[HSE06+D3] HgAsO3 (P-31m): calculated smallest valence-to-conduction band separation at the same k-point = 3.08 eV, D_calc = 7.01 g/cc, E_compound − E_competing phases = -4 meV atom⁻¹
[HSE06 hybrid DFT] RbY2CuS4 (Cmcm): calculated smallest valence-to-conduction band separation at the same k-point = 2.08 eV
[HSE06 hybrid DFT] LiNbMoO6 (R3): calculated smallest valence-to-conduction band separation at the same k-point = 4.15 eV
[r²SCAN+rVV10] Cr4Se5Br2 (C2/m): calculated smallest valence-to-conduction band separation at the same k-point = 0.90 eV
[HSE06 hybrid DFT] NaPb2BiO6 (R3): calculated smallest valence-to-conduction band separation at the same k-point = 2.12 eV
[HSE06 hybrid DFT] Tc3SnAs6 (Cmce): calculated smallest valence-to-conduction band separation at the same k-point = 1.16 eV
[r²SCAN+U] LiNi2CrO4 (P2/m): calculated smallest valence-to-conduction band separation at the same k-point = 2.17 eV
[optB86b-vdW] LiSnI3 (R-3): calculated smallest valence-to-conduction band separation at the same k-point = 2.41 eV
[HSE06 hybrid DFT] KSn3SbTe5 (R3m): calculated smallest valence-to-conduction band separation at the same k-point = 0.34 eV
[HSE06 hybrid DFT] γ-Sr2GeSe4: calculated smallest valence-to-conduction band separation at the same k-point = 2.70 eV; vs experiment: band gap = 2.0 eV (optical)
[r2SCAN meta-GGA] BeMn2Si2O7 (P-42_1m): calculated smallest valence-to-conduction band separation at the same k-point = 3.36 eV
[HSE06 hybrid DFT] CsIn3 (I-4m2): calculated smallest valence-to-conduction band separation at the same k-point = 0.41 eV
[HSE06 hybrid DFT] NaCaBi (P4/nmm): calculated smallest valence-to-conduction band separation at the same k-point = 1.19 eV, D_calc = 4.11 g/cc
[HSE06 hybrid DFT] LaGaTeO6 (P312): calculated smallest valence-to-conduction band separation at the same k-point = 5.29 eV
[HSE06 hybrid DFT] příbramite (copper antimony diselenide): calculated smallest valence-to-conduction band separation at the same k-point = 1.29 eV
[HSE06 hybrid DFT] CdUO4 (Cmmm): calculated smallest valence-to-conduction band separation at the same k-point = 3.90 eV
[HSE06 hybrid DFT] ScSeCl (P3m1): calculated smallest valence-to-conduction band separation at the same k-point = 3.65 eV
[HSE06 hybrid DFT] layered perovskite strontium pyroniobate (Cmc2_1): calculated smallest valence-to-conduction band separation at the same k-point = 4.41 eV; vs experiment: band gap = 4.0 eV (layered perovskite)
[HSE06+D3] GaTeCl (P3m1): calculated smallest valence-to-conduction band separation at the same k-point = 2.83 eV, D_calc = 4.32 g/cc, E_compound − E_competing phases = 38 meV atom⁻¹; vs experiment: GaTeCl (phase not stated): density = 4.17 g/cm³
[HSE06 hybrid DFT] BaHf(BO3)2 (R-3): calculated smallest valence-to-conduction band separation at the same k-point = 6.60 eV
[r²SCAN+rVV10] Bi3Te2Cl10 (P-1): calculated smallest valence-to-conduction band separation at the same k-point = 1.39 eV
[HSE06 hybrid DFT] NaTe (Cmcm): calculated smallest valence-to-conduction band separation at the same k-point = 2.13 eV
[HSE06 hybrid DFT] Sr2SnO4 (Cmce): calculated smallest valence-to-conduction band separation at the same k-point = 4.72 eV, calculated band gap including spin-orbit coupling = 4.61 eV; vs experiment: optical gap = 4.6 eV (roughly, at an unstated temperature, by optical absorption)
[HSE06 hybrid DFT] SiH (Pnma): calculated smallest valence-to-conduction band separation at the same k-point = 2.09 eV